First-principles data

- Sn2CSi2 (space group R3m): SevenNet-0 (machine-learned potential) volume 21 A^3/atom
- CNTi$_2$ (space group P4/mmm, No. 123), at 2 GPa: DFT-PBEsol calculated E$_{gap}$ 0.0 eV
- theta-TaN (space group P-6m2), +1.6% uniaxial strain along [1-100]: MACE-MPA-0 (machine-learned potential) (remark: without LO-TO splitting) highest phonon wavenumber at q = 0 (without LO–TO splitting) 436 cm-1
- Bi$_2$AlFeO$_6$ (bismuth aluminum iron oxide) (space group R3, No. 146): DFT-PBE formation energy from the elements -1.6 eV per atom
- Ta3WMo2 (space group Amm2): DFT (r2SCAN) lattice parameter along the a axis 3.204 Å, lattice parameter b 4.639 Å, c lattice constant 13.51 Å, ρ 15.19 g/cm^3, average distance from each atom to its closest neighbor 2.725 Å, shortest W–neighbor distance in the first coordination shell 2.695 Å
- AsBrW, two-dimensional (2D) nanosheet, both in-plane lattice constants changed by +1%: DFT-PBEsol (remark: doubtful) EA 5.1 eV
- ReTe$_2$ (rhenium telluride) (space group P6$_3$/mmc, No. 194): SCAN density of states within about 0.2 eV of the Fermi energy 0.778 states/eV per atom
- Cu3Au-type Ni$_3$Pt: DFT-PBE ρ 12.63 g/cm^3, average distance from each atom to its closest neighbor 2.584 Å, lattice parameter along the a axis 3.654 Å, average distance from the Ni site to its 12 nearest neighbors 2.584 Å [measured: a = 3.646 Å (295 K)]
- N$_{11}$Si$_6$Y$_3$ (space group P4bm, No. 100), -0.75% biaxial strain parallel to (110): GFN1-xTB (tight binding) (remark: doubtful) m$_h$* (harmonic average over directions) 4.358 m_0
- Ag$_3$Zn$_3$Ge$_2$ (silver zinc germanide) (space group Pmm2, No. 25): DFT (r2SCAN) volume 17 A^3/atom
- CuCl$_2$ (copper chloride), two-dimensional (2D) nanosheet, +1.5% in-plane uniaxial strain perpendicular to the shortest lattice vector: WC largest on-site spin moment 0.057 Bohr magnetons
- HfSi (hafnium silicide) (space group Cmmm, No. 65): DFT-PBEsol ρ 10.09 g/cm^3, average distance from each atom to its closest neighbor 2.716 Å, lattice parameter along the a axis 3.858 Å, lattice parameter b 4.608 Å, c lattice constant 3.825 Å, average distance from the Hf site to its 12 nearest neighbors 2.905 Å [measured: HfSi (FeB type, Pnma): density 10.27 g/cm³]
- In3As2Sb (space group Imm2): DFT-PBE volume 32 A^3/atom
- La$_2$CrNiO$_6$ (lanthanum chromium nickel oxide) (space group Fm-3m, No. 225): MACE-MPA-0 (machine-learned potential) Hill shear modulus 73.07 GPa, VRH Young's modulus 194.4 GPa, elastic stiffness constant C$_{11}$ 274.1 GPa, elastic stiffness constant C$_{12}$ 149.2 GPa, elastic stiffness constant C$_{44}$ 81.11 GPa, Poisson's ratio (Hill) 0.330
- GaNbO$_4$ (gallium niobium oxide) (space group P-4m2, No. 115): AM05 calculated direct band gap 2.328 eV
- C$_2$Cr$_4$SiZn (space group P-6m2, No. 187), -0.8% biaxial strain parallel to (0001): PET-OMAD-S (machine-learned potential) volume 10 A^3/atom
- α-Cl$_3$CrCs (space group P6$_3$/mmc, No. 194), FM spin arrangement: hybrid DFT (HSE06) largest on-site spin moment 3.806 Bohr magnetons [measured: Cl3CrCs (phase not stated): ordered moment 3.2 μB (for Cr, neutron diffraction)]
- ZrVN$_2$ (zirconium vanadium nitride) (space group Pmmm, No. 47): DFT-PBE density of states within about 0.4 eV of the Fermi energy 0.371 states/eV per atom, largest on-site spin moment 1.761 Bohr magnetons
- Na3AsS4 (space group P-43m): DFT (r2SCAN) formation energy from the elements -0.9 eV per atom
- Fe-Co-Pd compound Fe$_2$CoPd (space group P4/mmm, No. 123), [001] axis strained uniaxially by -1.2%: DFT-PBEsol density of states within about 0.2 eV of the Fermi energy 0.735 states/eV per atom, average Fermi velocity 3.347 10⁵ m/s, spin polarization around the Fermi energy -60.60 %, largest on-site spin moment 2.794 Bohr magnetons
- ordered CGe$_{2.5}$Si$_{2.5}$ (space group P3m1, No. 156): DFT-PBEsol formation energy from the elements 0.4 eV per atom
- Pb$_2$Ga$_2$Te$_5$ (lead gallium telluride) (space group P-3m1, No. 164): rVV10 (remark: without LO-TO splitting) highest phonon wavenumber at q = 0 (without LO–TO splitting) 131 cm-1
- AlAsInSb (space group Pm, No. 6), [100] axis strained uniaxially by +2.25%: PET-MAD-S 1.6 (machine-learned potential) volume 29 A^3/atom
- AgCl (space group F-43m): DFT-PBEsol optical birefringence (extraordinary minus ordinary) 0.000